Computed values

At the MACE-MPA-0 (machine-learned potential) level, CdSnTe2 (R-3m) shows a V/N of 30.7 Å³ per atom.
At the r2SCAN level, NiPtGeSi (P2_1/m) shows a V/N of 14.3 Å³ per atom.
Measurements on MgO (Fm-3m) find a volume of 9.28 Å³/atom (77 K, diffraction). According to MACE-MPA-0+D3(BJ) (machine-learned potential), MgO (Fm-3m) has a V/N of 9.3 Å³ per atom.
Measurements on NiSi (Pnma) find a volume of 12.09 Å³/atom (diffraction). At the PBEsol level, ε-FeSi-type NiSi shows a V/N of 11.2 Å³ per atom.
At the MACE-MPA-0 (machine-learned potential) level, GeSiO4 (C2) shows a V/N of 16.5 Å³ per atom.
According to PBEsol, TiCrN2 (P4/mmm) has a V/N of 8.9 Å³ per atom.
In experiments on WCaBa2O6 (I4/m), the volume is 14.81 Å³/atom (diffraction). According to MACE-MPA-0 (machine-learned potential), WCaBa2O6 (I4/m) has a V/N of 15.5 Å³ per atom.
According to LDA, Al2B3N2P3 (Cm) has a V/N of 11.6 Å³ per atom.